ordered Hg$_{0.5}$Zn$_{0.5}$Te (#160), (11-20)-plane biaxial strain: +3.6% by PBE (remark: without LO-TO splitting) => highest optical phonon frequency at Γ 148 cm⁻¹
trigonal tellurium (#154), uniaxial strain ∥ [1-100]: -4.5%, transverse dimensions constant by PET-OMat-S+D3(BJ) (machine-learned potential) (remark: without LO-TO splitting) => highest optical phonon frequency at Γ 142 cm⁻¹ [experiment: unstrained Te (P3221): highest zone-centre phonon = 141 cm⁻¹ (Raman at room temperature)]
hexagonal gallium nitride, +1.5% [1-100]/[0001] shear strain by GFN1-xTB (tight binding) (remark: without LO-TO splitting) => highest optical phonon frequency at Γ 461 cm⁻¹ [experiment: unstrained GaN (P63mc): highest zone-centre phonon = 692 cm⁻¹ (300 K, inelastic x-ray scattering)]
TiGeO$_{4}$ (#65), +2% (100) biaxial strain, out-of-plane dimension fixed by PBE (remark: without LO-TO splitting) => highest optical phonon frequency at Γ 727 cm⁻¹
ordered Y$_{3}$Al$_{0.5}$Ga$_{0.5}$N$_{4}$ (#12) by PET-OMAD-S (machine-learned potential) (remark: without LO-TO splitting) => highest optical phonon frequency at Γ 599 cm⁻¹
AuBiAsBr (#160) by PBE+D3(BJ) (remark: without LO-TO splitting) => highest optical phonon frequency at Γ 273 cm⁻¹
LiFeSbO$_{4}$ (#62) by PET-OMat-S (machine-learned potential) (remark: not the ground state; without LO-TO splitting) => highest optical phonon frequency at Γ 759 cm⁻¹
ordered AlP$_{0.5}$As$_{0.5}$ (#156), (0001)-plane biaxial strain: +1% by LDA (remark: without LO-TO splitting) => highest optical phonon frequency at Γ 459 cm⁻¹